scandium titanium nitride ScTi2N3 (space group P-3m1) / PBEsol+DMFT / long-time d-shell moment in the paramagnet (maximum over sites): 0.109 μ_B / highest instantaneous on-site magnetic moment of the d electrons: 1.407 μ_B / effective mass enhancement: 1.159
TaMnIrNi (space group Pmmm) / MACE-MPA-0 (machine-learned potential) / bulk modulus: 217 GPa
NbMoVCrC2 (space group P4mm) / vdW-DF3-opt1 / density of states within about 0.2 eV of the Fermi energy: 0.530 states/eV per atom
barium strontium copper oxide BaSrCu3O5 (space group Amm2) / HSE / average volume per atom: 14 Å^3/atom
LaPdTe (space group P-6m2) / GGA-PBEsol / elastic stiffness constant C13: 53.71 GPa / elastic stiffness constant C33: 103.3 GPa / elastic stiffness constant C44: 47.71 GPa / direction-averaged Drude plasma frequency: 3.434 eV / intraband plasma energy for polarisation parallel to the basal plane: 2.905 eV / c-axis Drude plasma frequency: 4.302 eV
ordered Mg0.4Cd0.6S (space group R3m), pressure: 1 GPa / GGA-PBEsol / softest optical mode frequency at q = 0 (negative if unstable): 29.29 cm⁻¹ / direction-averaged optical dielectric constant: 5.317 / orientationally averaged refractive index in the long-wavelength limit: 2.306 / linear birefringence (e-ray index minus o-ray index): -0.024
MnIr2Ga intermetallic (space group P4/mmm) / r²SCAN+rVV10 / density of states within about 0.2 eV of the Fermi energy: 0.487 states/eV per atom / spin polarization around the Fermi energy: 82.07 % / highest spin magnetic moment among all atomic sites: 3.713 μ_B
MgCN2 (space group R-3m), pressure: 16 GPa / GLLB-SC / computed minimum direct energy gap: 6.900 eV
VRhZn intermetallic (space group P4/nmm), under biaxial strain of -3% in the (001) plane / vdW-DF3-opt2 (remark: without LO-TO splitting) / highest Γ-point phonon frequency: 345 cm⁻¹
strontium tantalum oxide SrTa2O6 (space group P4/mmm) / MS2 (remark: doubtful: it includes the strain energy of another functional's geometry) / ΔH_f: -3.1 eV atom⁻¹
CsMgAgTe2 (space group I-4m2) / PET-OMAD-S+D3(BJ) (machine-learned potential) / softest optical mode frequency at q = 0 (negative if unstable): 53.24 cm⁻¹ / average lattice thermal conductivity at 300 K: 1.002 W/mK / κ_L perpendicular to c at 300 K: 1.167 W/mK / lattice thermal conductivity κ_L along c at 300 K: 0.673 W/mK / lattice thermal conductivity (κ_xx + κ_yy + κ_zz)/3 at 300 K with one isotope per element: 1.019 W/mK
Hf3C2N (space group P-3m1) / LDA (VWN) / density of states within about 0.2 eV of the Fermi energy: 0.162 states/eV per atom
Ca2Ag3In intermetallic (space group Cm) / DFT-LDA / density of states within about 0.4 eV of the Fermi energy: 0.533 states/eV per atom
Hf4SiC2P (space group P-6m2) / GGA-PBEsol (remark: without LO-TO splitting) / highest Γ-point phonon frequency: 560 cm⁻¹
VNb6In intermetallic (space group Pm-3) / r²SCAN / ρ_calc: 8.381 g/cc / average nearest-neighbor distance: 2.619 Å / a: 5.233 Å / average distance from the V site to its 12 nearest neighbors: 2.903 Å
1T-MnSe2 (space group P-3m1), under biaxial strain of +2.25% in the (0001) plane / optB86b-vdW / average volume per atom: 20 Å^3/atom [experiment: unstrained MnSe2 (Pa-3): volume 22.02 Å³/atom (diffraction)]
ordered Cd0.2Zn0.8Se0.8Te0.2 (space group R3m), pressure: 1.5 GPa / r²SCANh+SOC / computed energy gap: 0.5 eV
ordered MoSSe0.5Te0.5 (space group Cm) / rVV10 / directionally averaged hole effective mass (harmonic mean): 0.927 mₑ / G_VRH: 32.64 GPa / VRH-averaged elastic modulus E: 80.83 GPa / Poisson's ratio (Voigt–Reuss–Hill average): 0.238
Ga3AlAs2Sb2 (space group Pmm2), +1.6% biaxial strain in the (100) plane / GGA-PBEsol / softest optical mode frequency at q = 0 (negative if unstable): 49.62 cm⁻¹
Hf5Cr (space group P4/mmm) / r²SCAN+rVV10 / average volume per atom: 21 Å^3/atom
lanthanum iron fluoride LaFeF6 (space group Fm-3m) / r²SCAN (remark: without LO-TO splitting) / highest Γ-point phonon frequency: 607 cm⁻¹
MgPtPdAu intermetallic (space group Pmmm) / HSE / ΔH_f: -0.6 eV atom⁻¹
Ga3AlPN3 (space group Pm) / r²SCAN / ρ_calc: 4.919 g/cc / average nearest-neighbor distance: 1.985 Å / a: 4.649 Å / b: 3.325 Å / length of lattice vector c: 6.751 Å / conventional unit-cell parameter β: 90.52 °
lead hafnium tin oxide Pb2HfSnO6 (space group R3) / MACE-MPA-0 (machine-learned potential) (remark: doubtful: it relaxed to a cell whose proportions differ from the given one's by over 8%) / G_VRH: 12.99 GPa / VRH-averaged elastic modulus E: 34.28 GPa / elastic stiffness constant C11: 122.2 GPa / elastic stiffness constant C12: 43.51 GPa / elastic stiffness constant C13: 10.89 GPa / elastic stiffness constant C33: 20.45 GPa
lead ruthenium oxide PbRu2O6 (space group P-31m) / HSEsol / average volume per atom: 13 Å^3/atom
ordered Li3As0.5Sb0.5 (space group P-6m2) / PET-OMAD-S (machine-learned potential) / bulk modulus: 31 GPa
nickel copper antimonide Ni2CuSb (space group Fm-3m) / SCAN / average volume per atom: 13 Å^3/atom
RbMoTeO6 (space group P312), +1% uniaxial strain along [0001], other dimensions held / r²SCAN / density of states within about 0.2 eV of the Fermi energy: 0.207 states/eV per atom
Heusler MnCo2Sn, under uniaxial strain of -3% in the [110] direction / HSE (remark: doubtful) / average volume per atom: 15 Å^3/atom [experiment: unstrained MnCo2Sn (Fm-3m): volume 13.57 Å³/atom (diffraction)]
lithium barium phosphide LiBaP (space group Cmcm) / HSE06@PBE / computed energy gap: 1.6 eV
ordered Sn0.5Si0.5HfO4 (space group C2/m) / r²SCAN / directionally averaged hole effective mass (harmonic mean): 1.963 mₑ
Ti4CSb2N (space group P-3m1) / HSE / density of states within about 0.2 eV of the Fermi energy: 0.433 states/eV per atom